At the r2SCAN+D4 level, B1 YSb shows an elastic constant C33 of 158 GPa, an elastic constant C44 of 28.5 GPa and an elastic constant C66 of 28.5 GPa.

When Ir (Fm-3m) is measured, the C44 is 256 GPa (single crystal, 300 K). According to optB88-vdW, fcc Ir (space group #225) has an elastic constant C33 of 569 GPa, an elastic constant C44 of 244 GPa and an elastic constant C66 of 244 GPa.

At the AM05 level, Nb2CAs MAX phase shows an elastic constant C33 of 356 GPa, an elastic constant C44 of 183 GPa and an elastic constant C66 of 120 GPa.

At the r2SCAN+rVV10 level, α-Ti3SiC2 shows an elastic constant C33 of 380 GPa, an elastic constant C44 of 162 GPa and an elastic constant C66 of 148 GPa.

At the HSEsol level, Fe2SiO4 (space group #62) shows an elastic constant C33 of 285 GPa, an elastic constant C44 of 49.5 GPa and an elastic constant C66 of 30.2 GPa.

In experiments on InSb (F-43m), the C44 is 30 GPa (single crystal). At the revPBE level, InSb-I shows an elastic constant C33 of 50.7 GPa, an elastic constant C44 of 24.7 GPa and an elastic constant C66 of 24.7 GPa.

At the vdW-DF3-opt2 level, perovskite NdScO3 shows an elastic constant C33 of 282 GPa, an elastic constant C44 of 86.9 GPa and an elastic constant C66 of 103 GPa.

According to LDA, eulytine (Bi4Si3O12) has an elastic constant C33 of 160 GPa, an elastic constant C44 of 53.4 GPa and an elastic constant C66 of 53.4 GPa.

At the SCAN level, Ti2SnC MAX phase (space group #194) shows an elastic constant C33 of 284 GPa, an elastic constant C44 of 106 GPa and an elastic constant C66 of 97.8 GPa.

At the LAK level, α-BeH2 (space group #72) shows an elastic constant C33 of 91.0 GPa, an elastic constant C44 of 32.8 GPa and an elastic constant C66 of 23.2 GPa.

According to BEEF-vdW, RhAs3 (space group Im-3) has an elastic constant C33 of 202 GPa, an elastic constant C44 of 66.2 GPa and an elastic constant C66 of 66.2 GPa.

When GaP (F-43m) is measured, the C44 is 70.3 GPa (298 K). At the LAK level, 3C-GaP shows an elastic constant C33 of 140 GPa, an elastic constant C44 of 67.5 GPa and an elastic constant C66 of 67.5 GPa.

Experimentally, CdF2 (Fm-3m) has a C44 of 21.8 GPa. At the rev-vdW-DF2 level, fluorite CdF2 shows an elastic constant C33 of 174 GPa, an elastic constant C44 of 19.5 GPa and an elastic constant C66 of 19.5 GPa.

According to revTPSS, fluorite-type AuGa2 has an elastic constant C33 of 103 GPa, an elastic constant C44 of 23.7 GPa and an elastic constant C66 of 23.7 GPa.

According to r2SCAN+rVV10, HfGeO4 (space group I41/a) has an elastic constant C33 of 355 GPa, an elastic constant C44 of 87.2 GPa and an elastic constant C66 of 113 GPa.

According to r2SCAN+rVV10, PbCrO4 (space group #14) has an elastic constant C33 of 87.6 GPa, an elastic constant C44 of 28.1 GPa and an elastic constant C66 of 18.3 GPa.

As measured, Re (P63/mmc) has a C33 of 683.5 GPa (hexagonal, single crystal, 298 K), a C44 of 162.5 GPa (single crystal, 298 K, adiabatic) and a C66 of 171.4 GPa (hexagonal, single crystal, 298 K). At the optB86b-vdW level, hcp Re (space group #194) shows an elastic constant C33 of 690 GPa, an elastic constant C44 of 160 GPa and an elastic constant C66 of 177 GPa.

Experimentally, Mg2Ge (Fm-3m) has a C44 of 47 GPa (single crystal, 298 K, adiabatic). At the vdW-DF2 level, antifluorite Mg2Ge shows an elastic constant C33 of 97.2 GPa, an elastic constant C44 of 37.5 GPa and an elastic constant C66 of 37.5 GPa.

At the r2SCAN+D3 level, L12 ScAl3 (space group #221) shows an elastic constant C33 of 205 GPa, an elastic constant C44 of 86.6 GPa and an elastic constant C66 of 86.6 GPa.

According to revTPSS, blue gold (AuIn2) has an elastic constant C33 of 95.6 GPa, an elastic constant C44 of 24.4 GPa and an elastic constant C66 of 24.4 GPa.

In the lab, InAs (F-43m) shows a C44 of 39.6 GPa (single crystal, 298 K, adiabatic). At the PBE0 level, zinc-blende InAs (space group #216) shows an elastic constant C33 of 87.1 GPa, an elastic constant C44 of 40.1 GPa and an elastic constant C66 of 40.1 GPa.

Experiment gives ZrW2O8 (P213) a C44 of 29.4 GPa (0 K, resonant ultrasound). At the B3LYP level, cubic ZrW2O8 (space group #198) shows an elastic constant C33 of 150 GPa, an elastic constant C44 of 29.8 GPa and an elastic constant C66 of 29.8 GPa.

In experiments on V2O3 (R-3c), the C33 is 316 GPa (high-temperature metallic phase, 298 K) and the C44 is 80 GPa (trigonal, single crystal, 293 K, ultrasonic). According to rev-vdW-DF2, karelianite (V2O3) has an elastic constant C33 of 354 GPa, an elastic constant C44 of 136 GPa and an elastic constant C66 of 85.5 GPa.

At the vdW-DF2 level, CsSCN (space group #62) shows an elastic constant C33 of 29.1 GPa, an elastic constant C44 of 2.5 GPa and an elastic constant C66 of 3.6 GPa.

At the rev-vdW-DF2 level, AlB2-type HfB2 shows an elastic constant C33 of 455 GPa, an elastic constant C44 of 264 GPa and an elastic constant C66 of 265 GPa.

According to revPBE+D3, BIBO (BiB3O6) has an elastic constant C33 of 125 GPa, an elastic constant C44 of 19.9 GPa and an elastic constant C66 of 72.2 GPa.

At the r2SCAN+rVV10 level, YBCO (Ba2YCu3O7) shows an elastic constant C33 of 180 GPa, an elastic constant C44 of 60.5 GPa and an elastic constant C66 of 100 GPa.

At the HSE06 level, tetragonal CsPb2Br5 shows an elastic constant C33 of 12.5 GPa, an elastic constant C44 of 6.3 GPa and an elastic constant C66 of 13.5 GPa.

According to MS2, Ta4AlC3 (space group P63/mmc) has an elastic constant C33 of 396 GPa, an elastic constant C44 of 188 GPa and an elastic constant C66 of 155 GPa.

At the HSE06 level, half-Heusler TiNiSn (space group #216) shows an elastic constant C33 of 248 GPa, an elastic constant C44 of 75.1 GPa and an elastic constant C66 of 75.1 GPa.

In the lab, ZrC (Fm-3m) shows a C44 of 160 GPa (rock salt (B1)). At the B3LYP level, rock-salt ZrC (space group #225) shows an elastic constant C33 of 451 GPa, an elastic constant C44 of 172 GPa and an elastic constant C66 of 172 GPa.

As measured, Mg (P63/mmc) has a C33 of 61.7 GPa (hexagonal, single crystal, 293 K, ultrasonic), a C44 of 16.4 GPa (single crystal, 298 K) and a C66 of 17 GPa (single crystal). At the AM05 level, hcp Mg shows an elastic constant C33 of 69.7 GPa, an elastic constant C44 of 18.9 GPa and an elastic constant C66 of 17.4 GPa.